| Formula | Symmetry | Case | Method | Remark | Result | measured |
|---|---|---|---|---|---|---|
| hemimorphite (Zn4Si2O7(OH)2·H2O) | - | - | r²SCAN | - | volume 11.5 A^3/atom | volume 11.53 Å³/atom (diffraction) |
| Gd3Ga5O12 garnet | - | - | GGA-PBE | - | volume 12.3 A^3/atom | volume 11.87 Å³/atom (diffraction) |
| rhombohedral Li3Al2 | #166 | - | rev-vdW-DF2 | - | lattice constant a 4.451 Å; c-axis length 14.015 Å | a = 4.482, c = 14.18 Å (powder X-ray diffraction) |
| tetragonal Nb5Ge3 | - | - | HSE06+D3 | - | volume 15.8 A^3/atom | - |
| orthorhombic GdPd | #63 | - | LDA | - | spin moment at the Gd site 6.94 μB | - |
| rock-salt UO | - | - | GGA-PBE | - | volume 14.3 A^3/atom | volume 14.89 Å³/atom (diffraction) |
| KOH | P21/c | - | r²SCAN | - | ΔEf -1.44 eV/atom | KOH (P21/m): formation enthalpy -425.85 kJ/mol (298 K) |
| pyrite-type PtAs2 | - | - | vdW-DF2 | - | shear modulus of a randomly oriented polycrystal 60.6 GPa; isotropic Young's modulus 149 GPa; aggregate Poisson's ratio 0.232; elastic constant C11 205 GPa; elastic constant C12 37.1 GPa; elastic constant C13 37.1 GPa | - |
| monoclinic CsLaP4O12 | #4 | - | r²SCAN+D4 | - | ΔEf -2.69 eV/atom | - |
| D024 HfPd3 | P63/mmc | - | r²SCAN | - | volume 15.8 A^3/atom | volume 15.57 Å³/atom (diffraction) |
| sulvanite Cu3NbSe4 | P-43m | on the r2SCAN structure | r²SCAN with its own U and V | - | calculated band-gap energy 1.68 eV | band gap 2.14 eV (powder, optical absorption) |
| α-KLuW2O8 | - | - | PBE+U | the highest polar mode's | TO phonon frequency at Γ 887 cm^-1 | - |
| triclinic K2Au2SnS4 | #2 | - | r²SCAN+rVV10 | - | volume 26.4 A^3/atom | volume 26.85 Å³/atom (diffraction) |
| B2 YAu | - | - | vdW-DF2 | - | volume 25.2 A^3/atom | volume 22.54 Å³/atom (diffraction) |
| wolframite NiWO4 | - | - | PBE+D3 | without LO-TO splitting | highest Γ-point phonon frequency 824 cm^-1 | highest zone-centre phonon 892 cm⁻¹ (monoclinic wolframite, single crystal, 300 K, polarized Raman scattering) |
| cubic Be3Mn4Si3O12S | #218 | - | vdW-DF-cx | - | shear modulus of a randomly oriented polycrystal 40.8 GPa; isotropic Young's modulus 110 GPa; aggregate Poisson's ratio 0.341; elastic constant C11 155 GPa; elastic constant C12 94.2 GPa; elastic constant C13 94.2 GPa | - |
| 1T-TiS2 | P-3m1 | - | r²SCAN-L | - | lattice constant a 3.420 Å; c-axis length 5.935 Å | a = 3.4 Å (powder X-ray diffraction) |
| cooperite (PtS) | - | - | HSE | - | volume 18.6 A^3/atom | volume 18.36 Å³/atom (diffraction) |
| L12 LiAl3 | - | - | BLYP | - | shear modulus of a randomly oriented polycrystal 32.4 GPa; isotropic Young's modulus 80.2 GPa; aggregate Poisson's ratio 0.239; elastic constant C11 112 GPa; elastic constant C12 20.8 GPa; elastic constant C13 20.8 GPa | - |
| alpha-SnSe | #62 | structure relaxed with r2SCAN+rVV10 | HISS | - | calculated band-gap energy 1.21 eV | band gap 0.9 eV (orthorhombic) |
| Nb4AlC3 MAX phase | - | - | OFR2 | - | elastic constant C33 360 GPa; elastic constant C44 166 GPa; elastic constant C66 152 GPa | - |
| BaTm2ZnO5 | Pnma | - | B3LYP | 4f levels left out | calculated band-gap energy 5.11 eV | - |
| orthorhombic InVO4 | #63 | - | PBEsol, Reuss's bound, as under hydrostatic pressure | - | bulk modulus K 76 GPa | bulk modulus 69 GPa (CrVO4-type) |
| calcite-type MnCO3 | - | - | optB88-vdW | - | lattice constant a 4.785 Å; c-axis length 15.509 Å | a = 4.74, c = 15.54 Å (rhodochrosite) |